Compound, Space group, Functional, Result, experimental value
Ni2ZnSi2, P-3m1, DFT-r2SCAN, shear modulus 77.6 GPa; Young's modulus 202 GPa; Poisson ratio 0.30; density 6.37 g/cm³; hydrostatic bulk modulus 167 GPa; universal anisotropy index 0.36, -
TaSeBr, C2/m, r2SCAN+rVV10, permittivity at 633 nm (ε1) 7.9; permittivity at 633 nm (ε2) 3.5, -
La2Cu4AgAl3, P-4m2, DFT-r2SCAN, "electrons per atom (filled shells, La 5d) 2.3; band centre from the Fermi level (filled shells, La 5d) -2.17 eV; electrons per atom (filled shells, La 4f) 0.1; band centre from the Fermi level (filled shells, La 4f) -1.69 eV; electrons per atom (filled shells, Cu 3d) 9.7; band centre from the Fermi level (filled shells, Cu 3d) -3.20 eV", -
InGeBr3, Cmcm, r2SCAN + SOC, valence spin splitting 0.00 meV; valence spin splitting coefficient α 0.00 eV Å; conduction spin splitting 0.00 meV; conduction spin splitting coefficient α 0.00 eV Å, -
ordered Ta0.5Nb0.5SiP, P4mm, DFT-r2SCAN, calculated band gap with spin-orbit coupling 0.00 eV, -
Y3Zn2Ge4, C2/m, DFT-r2SCAN, bulk modulus 82 GPa, -
Ba2YWO6, C2/m, r2SCAN+U, electron mass (at 7° from the normal to the ab plane) 0.52 m_e; electron mass (at 7° from a) 0.54 m_e, -
Tl3La2HoS6, C2/m, r2SCAN+rVV10, energy of formation -1.73 eV/atom, -
CaAgF6, C2/m, DFT-r2SCAN, distance to the next valence band of its spin 0.82 eV, -
IrPd3In4, P4/mmm, DFT-r2SCAN, shear modulus 41.6 GPa; Young's modulus 114 GPa; Poisson ratio 0.37; density 11.7 g/cm³; hydrostatic bulk modulus 148 GPa; universal anisotropy index 2.1, -
trirutile LiFe2F6, P42/mnm, r2SCAN+U, volume 11.0 Å³/atom, LiFe2F6 (P42nm): volume = 11.34 Å³/atom (diffraction)
Ag3ZnSn, P21/m, DFT-r2SCAN, volume 18.7 Å³/atom, -
BaSr3Zn3, R-3m, DFT-r2SCAN, volume 40.4 Å³/atom, -
KNaMg2Si4O10F2, C2/m, DFT-r2SCAN, field gradient Vzz (K) 0.89 ×10²¹ V/m²; field gradient's asymmetry (K) 0.60; quadrupole coupling size (K) 1.29 MHz; highest NQR line (K) 0.684 MHz; field gradient Vzz (Na) 0.62 ×10²¹ V/m²; field gradient's asymmetry (Na) 0.07, -
UCuGa, P63/mmc, DFT-r2SCAN, "electrons per atom (filled shells, U 6d) 3.0; band centre from the Fermi level (filled shells, U 6d) -3.10 eV; electrons per atom (filled shells, U 5f) 3.0; band centre from the Fermi level (filled shells, U 5f) -0.92 eV; electrons per atom (filled shells, Cu 3d) 9.6; band centre from the Fermi level (filled shells, Cu 3d) -3.42 eV", -
MgNiRhAl, F-43m, DFT-r2SCAN, reflectance (450 nm) 49 %; reflectance (550 nm) 53 %; reflectance (633 nm) 56 %; reflectance (650 nm) 57 %, -
LuAu2, I4/mmm, DFT-r2SCAN, nearest neighbours (Au–Au) 2.93 Å; nearest neighbours (Lu–Au) 2.97 Å, -
K3CaPu2O9, Cm, r2SCAN+U, net spin moment (with spin-orbit coupling) 0.91 μB per formula unit, -
YAg5Al7, Imm2, DFT-r2SCAN, field gradient Vzz (Y) -1.06 ×10²¹ V/m²; field gradient's asymmetry (Y) 0.83, -
KAl2O2(PO4), C2/c, DFT-r2SCAN, quadrupole coupling size (Al) 4.91 MHz; highest NQR line (Al) 1.35 MHz; field gradient Vzz (P) 0.37 ×10²¹ V/m²; field gradient's asymmetry (P) 0.04, -
Cu6Au5Si, Immm, DFT-r2SCAN, mean Bader charge (Cu) 0.27 e; mean Bader charge (Au) -0.36 e; mean Bader charge (Si) 0.17 e, -
ordered PtGe0.25Si0.75, Pm, DFT-r2SCAN, permittivity at 633 nm (ε1) 8.6; permittivity at 633 nm (ε2) 15, -
Sr2(O2)Br3, C2/m, DFT-HSE06, calculated band gap 3.36 eV, -
PrPd2Ga, Pnma, DFT-r2SCAN, shear modulus 33.8 GPa; Young's modulus 91.6 GPa; Poisson ratio 0.36; density 9.05 g/cm³; hydrostatic bulk modulus 106 GPa; universal anisotropy index 0.40, -